compound & symmetry & case & functional & result & measured \\
\hline
InSb2Se4Br & C2/m & on the r2SCAN+rVV10 structure & LC-ωPBE & computed least direct gap 5.70 eV & band gap 1.35 eV (UV-vis diffuse reflectance) \\
hexagonal beryllium & P6₃/mmc, #194 & - & revPBE+D3 & lattice constant a 2.182 Å; lattice constant c 3.447 Å & a = 2.286, c = 3.583 Å (hcp, 291 K) \\
orthorhombic AgCs₂F₄ & Cmce, #64 & - & PBEsol & lattice constant a 14.210 Å; lattice constant b 6.391 Å; lattice constant c 6.389 Å & - \\
orthorhombic tetraindium tritelluride & Pnnm, #58 & - & PBE & volume 33.9 Å³ per atom & volume 31.62 Å³/atom (diffraction) \\
hcp Zn & P63/mmc & - & SCAN & bulk modulus 79 GPa & bulk modulus 72 GPa (hcp) \\
tetragonal Ti₂Na₂Sb₂O & I4/mmm, #139 & - & HSE06+D3 & lattice constant a 4.095 Å; lattice constant c 15.907 Å & a = 4.153, c = 16.56 Å (diffraction) \\
Ni3Sn-type LaAl3 & P63/mmc & - & rev-vdW-DF2 & volume 22.1 Å³ per atom & - \\
orthorhombic potassium trihydrogen selenite & Pbcn, #60 & - & r2SCANh & lattice constant a 16.107 Å; lattice constant b 6.231 Å; lattice constant c 6.326 Å & - \\
half-Heusler titanium nickel tin & F4̄3m, #216 & - & HSE06+D3 & computed least direct gap 1.62 eV & - \\
calcite-type ferric borate & - & - & vdW-DF-cx & lattice constant a 4.629 Å; lattice constant c 14.367 Å & a = 4.626, c = 14.496 Å (calcite structure) \\
PdTe2 & P-3m1 & - & PBEsol & volume 23.9 Å³ per atom & volume 23.90 Å³/atom (113 K, diffraction) \\
rhombohedral potassium magnesium carbonate & R3̄m, #166 & - & HSE06+D3, Reuss's bound, as under hydrostatic pressure & bulk modulus 58 GPa & bulk modulus 57 GPa (single crystal, synchrotron single-crystal XRD in a diamond-anvil cell) \\